formula  symmetry  system  experiment  functional  remark  result
Al4 Bi1 P2 Sb1  Pmm2, no. 25  ε = +2.4% along [010], all other strain components zero  -  DFT (PBEsol)  without LO-TO splitting  highest phonon wavenumber at q = 0 (without LO–TO splitting) 369 cm^-1
Si1 Sn1  P63mc, no. 186  at 2 GPa  -  r2SCAN meta-GGA  -  volume per atom 26.4 Å³ per atom
Hg2SSe  R-3m  -  -  MACE-MPA-0 (machine-learned potential)  -  elastic stiffness c44 17.77 GPa; ν_VRH 0.362; longitudinal acoustic velocity (polycrystalline average) 3.034 km s⁻¹; polycrystalline transverse sound velocity 1.411 km s⁻¹; θD from elastic constants 165.7 K
L12 TaIr3  Pm-3m  -  -  DFT (PBE)  -  elastic stiffness c44 256.6 GPa; ν_VRH 0.244; longitudinal acoustic velocity (polycrystalline average) 5.373 km s⁻¹; polycrystalline transverse sound velocity 3.125 km s⁻¹; θD from elastic constants 417.7 K
Ge1 Hf3 O8  Cmmm, no. 65  -  -  r2SCAN meta-GGA  -  E_form -3.12 eV/atom
LiAuF6 (lithium hexafluoroaurate)  R-3, no. 148  +1.6% (0001) biaxial strain, out-of-plane dimension fixed  -  DFT-LDA  without LO-TO splitting  highest phonon wavenumber at q = 0 (without LO–TO splitting) 619 cm^-1
Ge1 Si3  R3m, no. 160  at 1.5 GPa  -  optB86b-vdW  -  lowest ω_opt(Γ) (< 0 if imaginary) 89.62 cm^-1
Co5 Ni1 Pd2  P3m1, no. 156  +3% (0001) biaxial strain, out-of-plane dimension fixed  -  r2SCAN meta-GGA  -  net magnetization 1.30 μ_B/atom
As2 Cd1 Co2 O8  Fddd, no. 70  -  -  PBE+U  -  volume per atom 13.4 Å³ per atom
TaP (tantalum monophosphide)  P-6m2, no. 187  -  -  DFT (PBEsol)  -  volume per atom 15.5 Å³ per atom
beta-MgPd3  Pm-3m, no. 221  -  -  PET-OMat-S (machine-learned potential)  -  volume per atom 15.6 Å³ per atom
L12 scandium trialuminide  Pm-3m, no. 221  -  shear modulus = 68.4 GPa (polycrystal, ultrasonic pulse echo), Young's modulus = 166 GPa (L1_2, 298 K)  r2SCAN meta-GGA  -  DOS within ~0.2 eV of EF 0.290 states/eV per atom; average vF 8.247 10⁵ m/s; Voigt–Reuss–Hill shear modulus 78.13 GPa; modulus of elasticity (Hill average) 183.7 GPa; elastic stiffness c11 194.0 GPa; elastic stiffness c12 44.42 GPa
N2 Nb1 Ta1  P4/mmm, no. 123  -  -  r2SCAN meta-GGA  doubtful  DOS within ~0.2 eV of EF 0.438 states/eV per atom; average vF 8.309 10⁵ m/s
Al1 Ga3 In3 Sb7  R3m, no. 160  -3% strain applied along the [0001] axis  -  DFT (PBE)  -  mean lateral strain ε_lat 0.698 %
Hg2 Mn1 Rh1  Fm-3m, no. 225  at 3 GPa  -  r2SCAN meta-GGA  -  DOS within ~0.2 eV of EF 0.552 states/eV per atom; average vF 6.275 10⁵ m/s; near-EF spin polarization -18.38 %; maximum atom-resolved spin moment 4.137 μB
Al1 Cu1 Ti2  P4mm, no. 99  -  -  PET-OMat-S (machine-learned potential)  -  elastic stiffness c44 93.51 GPa; ν_VRH 0.294; longitudinal acoustic velocity (polycrystalline average) 6.117 km s⁻¹; polycrystalline transverse sound velocity 3.304 km s⁻¹; θD from elastic constants 441.8 K